1. Hf2VIn (P4/mmm): DFT-HSE06 (remark: doubtful: it includes the strain energy of another functional's geometry) formation energy from the elements -0.13 eV atom⁻¹
2. monoclinic Hg$_{4}$SnTe$_{4}$Se (Cm): DFT-HSE06 computed minimum direct band gap 0.960 eV
3. rhombohedral Mg$_{3}$S$_{2}$Se (R3m): DFT-PBEsol V/N 23.7 Å3/atom
4. WMo2CrC4 (Pmm2), Pmm2 order with 22% unlike pairs: DFT-PBEsol computed band gap E$_{g}$ 0.00 eV
5. CsPbI3 (Cmcm): B3LYP computed minimum direct band gap 3.565 eV, optical transition energy (median) 5.983 eV
6. Al5Ga3N4As4 (Cm): r2SCAN+D4 V/N 16.5 Å3/atom
7. triclinic C$_{10}$H$_{14}$O$_{4}$Pt (P$\bar{1}$), at a pressure of 4 GPa: HSE06+D3(BJ) V/N 7.7 Å3/atom [observed: C10H14O4Pt (P-1) at ambient pressure: volume 9.54 Å³/atom (200 K, diffraction)]
8. trigonal VZr$_{3}$Se$_{5}$Te$_{3}$ (P3m1): rVV10 V/N 26.8 Å3/atom
9. In5GaN2As4 (Cm), -3% biaxial strain in the (010) plane: GAM V/N 24.1 Å3/atom
10. orthorhombic Ti$_{2}$P (Pnma): MS0 electronic density of states near the Fermi level (within about 0.4 eV) 0.726 states/eV per atom
11. monoclinic C$_{10}$H$_{2}$I$_{2}$O$_{2}$S$_{2}$ (P2$_{1}$/c), at a pressure of 1.5 GPa: r2SCAN+D3(BJ) (remark: doubtful) CBM effective mass 2.26 m0
12. Pb4GeS2Se3 (R-3m), -1% biaxial strain in the (11-20) plane: DFT-HSE06 V/N 26.4 Å3/atom
13. monoclinic Ca$_{2}$Ag$_{2}$ZnNi$_{7}$ (Pm): DFT-r2SCAN formation energy from the elements -0.06 eV atom⁻¹
14. monoclinic TiMoReS$_{6}$ (Cm): optB88-vdW (remark: doubtful: it includes the strain energy of another functional's geometry) formation energy from the elements -1.14 eV atom⁻¹
15. C8H4N2Se2 (P21/c), at 0.5 GPa: HSE06+D3 lowest optical-branch frequency at the BZ center (negative for an imaginary mode) 32.60 cm-1
16. cubic Rh$_{7}$Al (Fm$\bar{3}$m): BEEF-vdW electronic density of states near the Fermi level (within about 0.2 eV) 1.087 states/eV per atom, G$_{VRH}$ 127.9 GPa, aggregate Young's modulus Y (VRH) 322.6 GPa, elastic stiffness coefficient c$_{11}$ 340.6 GPa, elastic stiffness coefficient c$_{12}$ 166.7 GPa, elastic stiffness coefficient c$_{44}$ 165.7 GPa
17. rhombohedral Pb$_{3}$Ge$_{3}$Si$_{2}$ (R3m): vdW-DF electronic density of states near the Fermi level (within about 0.2 eV) 0.288 states/eV per atom
18. cubic Ti$_{6}$Ga$_{2}$O (Fm$\bar{3}$m): DFT-PBEsol bulk modulus K 148 GPa
19. rhombohedral Ta$_{2}$Ag$_{2}$C (R$\bar{3}$m): DFT-HSE06 electronic density of states near the Fermi level (within about 0.2 eV) 0.428 states/eV per atom, G$_{VRH}$ 38.87 GPa, aggregate Young's modulus Y (VRH) 107.4 GPa, elastic stiffness coefficient c$_{11}$ 240.0 GPa, elastic stiffness coefficient c$_{12}$ 156.2 GPa, elastic stiffness coefficient c$_{13}$ 96.12 GPa
20. tetragonal Sc$_{2}$Ti$_{2}$CrAl$_{3}$ (I$\bar{4}$m2): DFT-r2SCAN electronic density of states near the Fermi level (within about 0.2 eV) 0.523 states/eV per atom
21. tetragonal BaLaRu$_{2}$O$_{6}$ (P4/mmm): DFT-r2SCAN magnetization M 0.31 μB per atom
22. Ti2Zn3Rh3 (R-3m): rMS-RPBEl electronic density of states near the Fermi level (within about 0.2 eV) 1.018 states/eV per atom
23. TiNbSb (I4/mmm): DFT-PBEsol bulk modulus K 133 GPa
24. Pr2GeBr2 (P-3m1): rev-vdW-DF2 theoretical density 5.448 g/cm³, average nearest-neighbour interatomic distance 3.010 Å, unit-cell parameter a 4.265 Å, unit-cell edge length c 9.950 Å, average nearest-neighbor distance at the 6-coordinate Pr site 3.012 Å